DFT results

1. Fe₄Ni (C2/m): PBEsol magnetization M 0.0 μB/atom; vs experiment: Fe0.8Ni0.2 (alloy): saturation moment per atom = 2.22 μB
2. Zr₃Zn₁₁ (Immm): r2SCAN magnetization M 0.0 μB/atom
3. Zr₂Rh₅Ga (Pbam): r2SCAN volume per atom 15 Å³/atom
4. grattarolaite (Fe3O3(PO4)) (R3m): r2SCAN+U volumetric mass density 4.03 g/cc, energy relative to competing phases 6 meV/atom; vs experiment: density = 4.06 g/cm³ (single crystal, 298 K, X-ray diffraction)
5. SrCaPb6 (P4/mmm), (001) surface: r2SCAN E_surf 0.5 J/m²
6. Zn₃Ga₂Te₆ (C2): HSE06 calculated direct gap E_g^dir 1.55 eV; vs experiment: Zn3Ga2Te6 (alloy, F-43m): band gap = 1.53 eV (300 K, handbook value)
7. Ga₂SbP (I-42d): r2SCAN+rVV10 modulus of rigidity (G) 45 GPa, Young's modulus 112 GPa
8. Ag3Ni3TeO8 (C2/m): r2SCAN (remark: the magnetic order is undecided) largest local moment 1.61 Bohr magnetons, μ_0M_s 0.07 T, Fermi-level spin polarization magnitude 40 %, E(lowest non-FM order) − E(FM) 0.0 meV per magnetic atom